r²SCAN gives Li2SrSnS4 in I-42m an average volume per atom of 22 A^3/atom. When Li2SrSnS4 (I-42m) is measured, the volume is 21.94 Å³/atom (296 K, diffraction). r2SCAN+rVV10 gives SrZn in Pnma an average volume per atom of 31 A^3/atom.